Calculated properties

When Mn(OH)F (Pmn21) is calculated with r2SCAN+U, the density is 3.71 g/cm³ and the energy above competing phases is -17 meV/atom.
Measurements on Bi2Fe4O9 (Pbam) find a volume of 13.34 Å³/atom (diffraction). We ran r2SCAN+rVV10 on Bi$_{2}$Fe$_{4}$O$_{9}$ (Pbam, no. 55) and found that its volume is 13 Å³/atom.
We ran r2SCAN+rVV10 on RbFeBeAs$_{2}$ (Cccm, no. 66) and found that its density is 4.63 g/cm³, its energy above competing phases is -35 meV/atom and its cohesive energy is 3.58 eV/atom.
We ran r2SCAN meta-GGA on Zn(OH)F (P2$_{1}$, no. 4) and found that its net moment is 0.0 μB/atom.